Computed values

DFT-LDA gives the (100) surface of Pb2SSe [P4/nmm] (6.4 Å film) an electron affinity of 4.24 eV. rev-vdW-DF2 predicts that a sheet of alpha-SnSe [Pnma] (1 layer) has an electron affinity of 3.56 eV. Measurements on SnSe (orthorhombic (GeS-type, Pnma)) find an electron affinity of 4.03 eV ((100) face, photoemission plus optical absorption). PBE0@PBE predicts that a free-standing 2D crystal of rhombohedral MoS$_2$ (thickness of 5 layers) (remark: doubtful) has an electron affinity of 3.87 eV. In the lab, MoS2 (P63/mmc) shows an electron affinity of 4 eV. rev-vdW-DF2 predicts that a sheet of 3R-WS2 [R3m] (3 layers) (remark: doubtful) has an electron affinity of 4.07 eV.